DFT results

Formula; Space group; Case; Method; Remark; Result; experimental value
rhombohedral SrCaBi2O6; R3; -; r²SCAN; -; mean electron mass 1.83 electron masses; -
monoclinic KCd2InTeSe3; Cm; -; PBEsol; -; volume 31 Å³ per atom; -
orthorhombic Rb3AuI2; Immm; -; HSE06; -; theoretical band gap 3.9 eV; -
tetragonal In2Al3P5; I-4m2; -; PET-OMAD-S (machine-learned potential); -; "lowest optical phonon at the zone centre (negative if imaginary) 54.63 cm⁻¹; mean lattice thermal conductivity at 300 K 25.52 W/(m K); lattice thermal conductivity across the c axis at 300 K 30.69 W/(m K); mean lattice thermal conductivity at 300 K with a single isotope of each element 25.57 W/(m K)"; -
InAl3SbAs3; P3m1; -1.5% biaxial strain in the (10-10) plane; r2SCAN+SOC; -; "energy relative to the unstrained cell 4.978 meV/atom; mean in-plane stress, positive in tension -2.090 GPa"; -
rhombohedral WMo6; R-3m; -; PET-OMat-S (machine-learned potential); -; "elastic constant C44 129.4 GPa; Poisson's ratio (Hill average) 0.301; longitudinal speed of sound in a polycrystal 5.999 km/s; transverse speed of sound in a polycrystal 3.198 km/s; elastic Debye temperature 423.6 K"; -
MgPtAs; F-43m; -; PET-OMat-S (machine-learned potential); -; energy of formation -0.6 eV per atom; -
Ni3Cu; R-3m; -; LDA; -; "density of states within about 0.4 eV of the Fermi level 1.391 states/eV per atom; spin polarisation near the Fermi level -46.79 %; largest spin moment on one atom 0.605 μB"; -
orthorhombic BaCaZnSe3; Cmcm; -; PET-OMat-S (machine-learned potential); -; energy of formation -1.6 eV per atom; -
rhombohedral CdMg3STe3; R3m; -; r²SCAN; without LO-TO splitting; top optical phonon 296 cm⁻¹; -
rhombohedral Sb2Se2Te; R-3m; uniaxially strained by -3% along [11-20]; rVV10; doubtful: the gap is so narrow that the bands may be crossed or inverted; theoretical smallest direct gap 0.107 eV; -
orthorhombic VPSe; Immm; at the lattice parameters of NbPSe; r²SCAN; -; theoretical band gap 0.0 eV; -
AgSnSb; F-43m; -; PET-OMat-S+D3(BJ) (machine-learned potential); -; energy of formation 0.0 eV per atom; -
A15 vanadium-gallium; -; ε_biax = +3% in the (001) plane; PBEsol; -; "density 6.831 g/cm³; mean distance to the nearest neighbour 2.370 Å; shortest distance from V to its first shell of neighbours 2.285 Å; longest distance from V to its first shell of neighbours 2.981 Å; strain normal to the (001) plane -3.141 %"; unstrained V3Ga (Pm-3n): density = 6.64 g/cm³ (x-ray lattice parameters)
BeZnGeSiAs4; I-4; -; HSE06; -; volume 21 Å³ per atom; -
trigonal diiron silicide (Fe2Si); P-3m1; strained +0.75% in shear between [0001] and [11-20]; HSE06; -; net moment 1.6 μB per atom; -
tetragonal Zr2NbAu; P4/mmm; -; LDA; -; lowest optical phonon at the zone centre (negative if imaginary) 108.5 cm⁻¹; -
monoclinic Ca4H6BrCl; C2/m; ε_biax = -0.75% in the (010) plane; PBEsol; without LO-TO splitting; top optical phonon 1133 cm⁻¹; -
La2Mn2O3Te2; I4/mmm; on the lattice of La2Mn2O3Se2; TASK; -; net moment 0.0 μB per atom; -
CaRhP; P63/mmc; -; r²SCAN; -; energy of formation -1.1 eV per atom; -
monoclinic ZnSnAsSb; Cc; -; HSEsol+SOC; -; theoretical band gap 0.2 eV; -
tetragonal barium trisulfide (BaS3); P-421m; -; MACE-MPA-0 (machine-learned potential); -; volume 26 Å³ per atom; BaS3 (P21212): volume = 24.16 Å³/atom (diffraction)
tetragonal Mn3ReGa4Si4; I4mm; -; PET-OMat-S (machine-learned potential); -; energy of formation -0.3 eV per atom; -
monoclinic NaSr2AcTe2Se2; P2/m; uniaxially strained by +3% along [010]; PBEsol; doubtful; static permittivity 15; -